- cubic BaF2 in Fm-3m, started as fluorite: SCAN0 calculated smallest direct gap 9.881 eV; vs experiment: smallest direct gap = 11.0 eV (fluorite, single crystal, Γ15-Γ1 interband transition, above exciton peak, reflection spectra)
- Sn3S4Se2 in C2/m, -4.5% strain along the [010] axis, no transverse cell relaxation: HSE12 calculated smallest direct gap 2.023 eV
- Cu2CdSiSeTe3 in Cm, -2% uniaxial strain along [100]: evGW0@r2SCAN calculated smallest direct gap 0.979 eV
- SrGaTaSe5 in C2/c: r2SCAN (remark: doubtful: the gap is so narrow that the bands may be crossed or inverted) calculated smallest direct gap 0.057 eV
- Ge3Ga3Sb3SeS2 in P31m, -2% [11-20] uniaxial strain: r2SCAN+D3(BJ) calculated smallest direct gap 0.464 eV
- gittinsite (CaZrSi2O7): PBEsol calculated smallest direct gap 4.847 eV
- ZnGeN2 (zinc germanium dinitride) in R3m: SCAN0 calculated smallest direct gap 1.365 eV; vs experiment: ZnGeN2 (Pna21): band gap = 3.2 eV (powder, diffuse reflectance at room temperature)
- B1 zinc(II) oxide, +1.5% strain along the [001] axis, no transverse cell relaxation: HSE06 calculated smallest direct gap 3.679 eV; vs experiment: unstrained ZnO (P63mc): band gap = 3.2 eV (bulk)
- ZrSi3C4 in R3m: HSE06 calculated smallest direct gap 1.721 eV
- Cs3NaMoWO8 in P3m1, -1% biaxial strain parallel to (0001): HSE06 calculated smallest direct gap 6.238 eV
- YAuSSe in Cmm2: HSE06 calculated smallest direct gap 1.205 eV
- MgSnO2 in I4mm, +0.5% biaxial strain parallel to (100): MS2 calculated smallest direct gap 2.267 eV